Calculated properties

Q: What does r²SCAN give for HfTiNbSn (P4mm) (-0.8% biaxial strain in the (001) plane)?
A: The lattice parameter a is 3.487 Å, the lattice parameter c is 6.366 Å, the calculated density is 9.398 g/cm3, the mean NN distance is 2.890 Å, the minimum distance from Sn to its nearest neighbors is 2.934 Å and the longest Sn–neighbour distance in the first coordination sphere is 3.487 Å.

Task: estimate the PET-OMat-S (machine-learned potential) result for AuCa2P (R3m, No. 160).
Answer: elastic tensor component C44 13.01 GPa, Hill-averaged Poisson ratio 0.331, polycrystalline longitudinal sound velocity 3.481 km/s, transverse sound velocity vt of the polycrystalline aggregate 1.750 km/s and Debye temperature from elastic constants 193.7 K

Task: estimate the PET-OMAD-S (machine-learned potential) result for wurtzite-stannite ZnCu2GeSe4 ((100) in-plane biaxial strain of -1.6%).
Answer: mean atomic volume 21.0 A^3/atom
Experiment gives unstrained ZnCu2GeSe4 (I-42m) a volume of 21.73 Å³/atom (diffraction).

Task: estimate the MS-PBEl result for LaNi2In (R-3m) (remark: doubtful: it includes the strain energy of another functional's geometry).
Answer: structural energy difference relative to the Pmma form 62.97 meV/atom

Task: estimate the PBEsol+DMFT result for Co2Fe2Mn3 (Fmmm, No. 69) (pressurized to 1.5 GPa).
Answer: largest long-lived d-shell local moment in the paramagnetic state 3.293 Bohr magnetons and highest instantaneous on-site magnetic moment of the d electrons 3.523 Bohr magnetons

Task: estimate the GGA-PBEsol result for Ni3Pd3Co2 (Pmmm, No. 47) (remark: without LO-TO splitting).
Answer: maximum zone-center phonon frequency (no LO-TO splitting) 260 1/cm

Q: What does HSE06 give for PtCrHf2 (P4/mmm, No. 123)?
A: The lowest optical-branch frequency at the BZ center (negative for an imaginary mode) is 97.72 1/cm.

Q: What does LDA (VWN) give for Ag2Co4NbTi (P-4m2, No. 115)?
A: The net spin moment is 0.07 Bohr magnetons per atom.

Task: estimate the r2SCAN+D3(BJ) result for C2F3N (P21/c, No. 14) (pressurized to 1.5 GPa).
Answer: calculated electronic band gap 7.31 eV

Q: What does r²SCAN give for Ag2CdSiS3Te (P1)?
A: The mean atomic volume is 24.4 A^3/atom.

Q: What does LDA give for rock-salt InAs?
A: The near-Fermi-level density of states (DOS, window half-width ≈ 0.2 eV) is 0.541 states/eV per atom and the average vF is 8.885 10⁵ m/s.

Q: What does PET-OMat-S (machine-learned potential) give for Zn2Ni2NbTi (P-3m1, No. 164)?
A: The mean atomic volume is 13.8 A^3/atom.

Task: estimate the MACE-MPA-0 (machine-learned potential) result for Al4InPAs4 (Imm2, No. 44).
Answer: ΔEf -0.45 eV/atom

Task: estimate the GGA-PBEsol result for B5P2BiSb2 (R3m, No. 160).
Answer: calculated electronic band gap 0.00 eV

Q: What does r²SCAN give for NiPd2 (I4/mmm, No. 139) (antiferromagnetic order between adjacent (001) planes)?
A: The calculated electronic band gap is 0.00 eV.

Q: What does r²SCAN give for Cu2ErAs2 (P-3m1, No. 164)?
A: The mean atomic volume is 18.3 A^3/atom.